First-principles data

We ran AM05 on GeMgO₃ (C2/m) and found that its computed E_g (direct) is 2.768 eV. Experiment gives GeMgO3 (Pbca) an optical gap of 5.68 eV (polycrystal, 295 K, diffuse reflectance).
We ran PBE0@PBE on GeN₂Zn (Pna2₁) (lattice parameters set to ZnSiN₂ values) and found that its computed E_g (direct) is 4.355 eV. Experiment gives unstrained GeN2Zn (Pna21) a band gap of 3.4 eV (photoluminescence).
When Au₂BrI (I4₁md) is calculated with PBEsol+D3(BJ), the computed E_g (direct) is 2.229 eV.
We ran HSE06@PBE on α-GeTe (+1.5% (0001) biaxial strain, out-of-plane dimension fixed) and found that its computed E_g (direct) is 0.843 eV.
When ferroelectric NNaO₂ is calculated with GW (G0W0 from PBE), the computed E_g (direct) is 6.804 eV. When NNaO2 (Imm2) is measured, the optical gap is 3.14 eV (293 K).
When MoO₁₂W₃ (P4) (ε_biax = -0.75% in the (001) plane) is calculated with HSE06@PBE, the computed E_g (direct) is 2.275 eV.
We ran r2SCAN on Ge₂InNbO₆ (P4/mmm) and found that its computed E_g (direct) is 1.852 eV.
When BaO₆PbTi₂ (P4/mmm) is calculated with SCAN, the computed E_g (direct) is 2.022 eV.
When Li2HfWO6 (R3) (-4.5% uniaxial strain along [0001], other dimensions held) is calculated with r2SCAN, the computed E_g (direct) is 3.592 eV.
When HfZr2SnO8 (C222) is calculated with HSE06, the computed E_g (direct) is 5.785 eV.
We ran HSE06@PBE on Al₂AsP (R3m) (uniaxially strained by +1.5% along [11-20]) and found that its computed E_g (direct) is 2.744 eV.
We ran r2SCAN on MgTe (P6₄22) and found that its computed E_g (direct) is 2.346 eV. Experimentally, MgTe (F-43m) has a band gap of 3.5 eV (quoted in the Experimental column of Table 1).
We ran GW (G0W0 from LDA) on O₂Ti (P4₂/nmc) (lattice parameters set to ZrO₂ values) and found that its computed E_g (direct) is 3.102 eV. In the lab, unstrained O2Ti (anatase, I41/amd) shows a smallest direct gap of 3.98 eV (experiment quoted from earlier work).
When YSc2GaN4 (I-4m2) (on the lattice of YSc2InN4) is calculated with PBE, the computed E_g (direct) is 0.313 eV.
When LiO₆Si₂Y (P4/mmm) (at 4 GPa) is calculated with GLLB-SC, the computed E_g (direct) is 8.871 eV.
When SeTeW (P6₃mc) (+1.5% (0001) biaxial strain, out-of-plane dimension fixed) is calculated with HSE06@PBE, the computed E_g (direct) is 1.758 eV.
When Al₄HfO₁₀Ti (Amm2) (ε_biax = -2.4% in the (001) plane) is calculated with LAK, the computed E_g (direct) is 3.919 eV.
When Na6LiAuS4 (C2/m) is calculated with PBE0, the computed E_g (direct) is 4.651 eV.
When Ba₂O₆SnZr (Fm-3m) (lattice parameters set to Ba₂TiSnO₆ values) is calculated with HSEsol, the computed E_g (direct) is 6.422 eV. Experimentally, unstrained BaZr0.5Sn0.5O3 (alloy, Pm-3m) has a band gap of 4.2 eV (UV-vis diffuse reflectance at room temperature).
When Ba2ZrTiO6 (P4mm) is calculated with PBE, the computed E_g (direct) is 2.041 eV.
We ran rev-vdW-DF2 on F₂HP (P2₁2₁2₁) (at 6 GPa) and found that its computed E_g (direct) is 2.452 eV.
We ran HSE06 on a 2D slab of S₄Se₂Sn₃ and found that its computed E_g (direct) is 1.784 eV.
We ran PBE on O₆P₂Zn (C2/c) ([001], [010] shear strain component = +2.25%) and found that its computed E_g (direct) is 4.692 eV.
When CdTe₃Zn₂ (Cm) (Cm-ordered, unlike-pair fraction 50%) is calculated with HSE06@PBE, the computed E_g (direct) is 1.644 eV.
When In₂N₅Sc₃ (C2/m) is calculated with r2SCAN, the computed E_g (direct) is 2.064 eV.
We ran HSE06@PBE on a 2D slab of MoS₃Se₃W₂ and found that its computed E_g (direct) is 2.158 eV.
When Al₂AsSb (P-4m2) (+3% (001) biaxial strain, out-of-plane dimension fixed) is calculated with PBEsol0, the computed E_g (direct) is 1.872 eV.
We ran GW (G0W0 from PBEsol) on CoSiV (F-43m) and found that its computed E_g (direct) is 1.712 eV.
When SnAs2CSe5 (P3m1) is calculated with HSE06 (remark: doubtful: the gap is so narrow that the bands may be crossed or inverted), the computed E_g (direct) is 0.204 eV.
When K₂NbO₆Ta (Amm2) (+1.5% (001) biaxial strain, out-of-plane dimension fixed) is calculated with HSE06, the computed E_g (direct) is 3.086 eV.
When S₄SnTi (P3m1) is calculated with r2SCAN, the computed E_g (direct) is 0.816 eV.
When AlAsGa₂P₂ (P3m1) is calculated with LAK, the computed E_g (direct) is 2.189 eV.